First-principles data

| crystal | space group | case | functional | result | experimental value |
|---|---|---|---|---|---|
| PtK₂Te₂ | Immm | - | hybrid DFT (HSE06) | volume 32.9 Å³ per atom | - |
| Ba2Ag2NiO2Se2 | I4/mmm | - | r2SCAN linear response, Monte Carlo | Néel temperature by linear response 125 K | - |
| Co3SbO6 | R3 | - | r2SCAN+U | density 6.31 g/cm³ | - |
| manganese(III) bromide | R3 | transition: Curie | r2SCAN+rVV10 fit to orders, mean field | mean-field Curie temperature by the fit to orders 130 K | - |
| TaNbH2Se4 | P-6m2 | - | r2SCAN+rVV10 | formation energy -0.87 eV per atom | - |
| CsCd2Se3 | C2 | - | r2SCAN+rVV10 | calculated band gap 1.57 eV | - |
| Mg4Ti4B6O5 | R-3m | - | DFT (PBE) | shear modulus 166 GPa; Young's modulus 389 GPa | - |
| PdScAs | F-43m | - | r2SCAN+rVV10 | shear modulus 44 GPa; Young's modulus 117 GPa | - |
| Cr₂V₅C₅ | C2/m | - | DFT (r2SCAN) | density 5.78 g/cm³; energy above competing phases 67 meV/atom; cohesive energy 6.14 eV/atom; states at Fermi level 0.51 per eV per atom | - |
| BeCoB₂ | Pmc2₁ | - | DFT (r2SCAN) | density 5.07 g/cm³; cohesive energy 5.32 eV/atom; states at Fermi level 0.40 per eV per atom | - |
| lanthanum cobaltate | P-1 | - | r2SCAN+U | volume 11.4 Å³ per atom | LaCoO3 (Pm-3m): volume = 11.15 Å³/atom (diffraction) |
| tripotassium hexafluorocobaltate | Cmmm | - | r2SCAN+U | calculated band gap 2.47 eV | - |